Simulation summary

According to HSE, TiMo2Mn (space group F-43m) (remark: doubtful: it includes the strain energy of another functional's geometry) has a formation energy of 0.36 eV/atom.

According to HSE, Sc2Al3BN6 (space group R3) (+1% biaxial strain in the (0001) plane) has a mean electron effective mass of 1.36 m_e.

According to r²SCAN, RuRh2Al3 (space group P-3m1) (on the lattice of RuNi2Al3) has a calculated band gap of 0.00 eV.

According to HSE, Bi3AsS3 (space group P2_1/m) has a volume of 28.3 Å³/atom.

According to HSE06+D3(BJ), ordered GaTe0.25Se0.75 (space group Cm) (+2.4% uniaxial strain along [010], other dimensions held) has a calculated band gap of 1.35 eV.

According to GGA-PBEsol, RhCo (space group R-3m) has a formation energy of 0.09 eV/atom.

According to r²SCAN, LiNbFeSn (space group F-43m) (+1% biaxial strain in the (001) plane, other dimensions held) has an energy relative to the unstrained cell of 2.966 meV/atom and a mean in-plane stress, positive in tension of 3.537 GPa.

At the N12-SX level, a nanosheet of ordered GeSe0.5Te0.5 (+0.75% biaxial strain in its plane) (remark: doubtful: it relaxed to a cell whose proportions differ from the given one's by over 8%) shows a calculated smallest direct gap of 1.358 eV, an energy relative to the unstrained cell of 0.516 meV/atom and a mean in-plane stress, positive in tension of 0.338 N/m.

According to HSE, Ti7FeN2 (space group Fm-3m) (remark: not the ground state; doubtful; without LO-TO splitting) has a highest zone-center phonon frequency of 629 cm-1.

According to GGA-PBEsol, Zr3Mn2Pd (space group P4/mmm) has a volume of 16.3 Å³/atom.

At the r²SCAN level, K3MnCl5 (space group I4/mcm) (spins alternating (101) planes) shows a volume of 28.2 Å³/atom.

At the DFT-LDA level, Li2GeBr4 (space group I4/mmm) shows a calculated smallest direct gap of 1.029 eV.

At the r²SCAN level, CaPdSn2 (space group Cmcm) (at 6 GPa) shows a lattice constant a of 4.387 Å, a lattice constant b of 10.84 Å, a lattice constant c of 7.256 Å, a density of 7.389 g/cm³, a mean distance to the nearest neighbour of 2.802 Å and a shortest distance from Ca to its first shell of neighbours of 2.978 Å. In the lab, CaPdSn2 (Cmcm) shows a = 4.427, b = 11.138, c = 7.456 Å (X-ray diffraction, on the paper's own axes).

According to HSE, Rb3ErV2O8 (space group P-3m1) (+1.2% biaxial strain in the (11-20) plane) (remark: not the ground state) has a net magnetic moment of 0.21 μB/atom.

At the GGA-PBEsol level, NiRh3Co4 (space group P4mm) (-2.25% uniaxial strain along [110]) shows a volume of 11.6 Å³/atom.

According to r²SCAN, Rb2CaMgSb2 (space group I4mm) (remark: doubtful) has a hole mass (harmonic mean over directions) of 1.467 m_e.